Cu2O (Pn-3m) / GW (G₀W₀@PBE) / calculated minimum direct energy gap: 1.133 eV; vs measured: band gap 2.1 eV (cuprite)
InGaAlP<sub>3</sub> (P3m1), +1.6% [0001] uniaxial strain / PBE / electron effective mass m*: 0.12 mₑ
Na<sub>4</sub>Cl<sub>3</sub>F (Pm-3m) / PBEsol / V/N: 20.1 Å³/atom
Mg2Si (Fm-3m) / PBEsol / lattice parameter a: 6.324 Å / mass per unit volume: 2.014 g/cc / ⟨d<sub>NN</sub>⟩: 2.739 Å / shortest center-to-vertex distance in the Si coordination polyhedron: 2.739 Å / longest Si–X distance (X = first-shell neighbor): 2.739 Å; vs measured: a = 6.39 Å (fluorite, X-ray powder diffraction), density 2 g/cm³ (antifluorite)
InAl<sub>3</sub>P<sub>4</sub> (P-4m2), at the lattice parameters of InGa<sub>3</sub>P<sub>4</sub> / LDA / hole effective mass m<sub>h</sub>* harmonically averaged over directions: 0.309 mₑ
AlB<sub>2</sub>N<sub>3</sub> (I-4m2), biaxially strained by +0.5% in the (100) plane / LDA / electron effective mass m*: 0.43 mₑ
face-centered tetragonal indium, +2% [100] uniaxial strain / PET-OMAD-S (machine-learned potential) / V/N: 25.6 Å³/atom; vs measured: unstrained In (I4/mmm): volume 26.14 Å³/atom (diffraction)
GaAlPSb (Pmm2), -3.6% uniaxial strain along [010], other dimensions held / PBE / calculated band gap E<sub>g</sub>: 0.00 eV